First-principles data

When the (0001) surface of Cs2W6Br3Cl11 (space group R3) is calculated with r²SCAN, the surface energy is 0.07 J/m2. We ran r2SCAN+rVV10 on Hg3SeS2 (space group P42/mnm) and found that its calculated band gap is 0.00 eV. We ran r²SCAN on Mg3Sb2 (space group No. 122) and found that its volume is 29.5 Å³/atom. In the lab, Mg3Sb2 (P-3m1) shows a volume of 26.18 Å³/atom (diffraction). We ran r²SCAN on Sc4SbTeBr4 (space group No. 10) and found that its calculated band gap is 0.00 eV. We ran HSE06 on K6NaGeVO8 (space group No. 2) and found that its calculated least direct gap is 4.81 eV, its density is 2.79 g/cm³ and its energy above competing phases is 19 meV/atom. We ran rev-vdW-DF2 on GeSiBr (space group No. 164) and found that its volume is 26.1 Å³/atom. We ran PBEsol on PbThTeO6 (space group No. 19) and found that its density is 8.23 g/cm³ and its energy above competing phases is 43 meV/atom. We ran r2SCAN+rVV10 on In4Te2S (space group P2/m) and found that its lattice thermal conductivity along a at 300 K by the Boltzmann equation in r2SCAN is 0.25 W/(m K), its lattice thermal conductivity along b at 300 K by the Boltzmann equation in r2SCAN is 0.57 W/(m K), its lattice thermal conductivity along c at 300 K by the Boltzmann equation in r2SCAN is 0.39 W/(m K), its free path beyond which half of the heat is carried at 300 K by the Boltzmann equation in r2SCAN is 11.7 nm, its mean lattice thermal conductivity with one isotope of each element at 300 K by the Boltzmann equation in r2SCAN is 0.40 W/(m K) and its share of the heat-carrying phonons' scattering that is by four-phonon collisions at 300 K by the Boltzmann equation in r2SCAN is 23.0 %.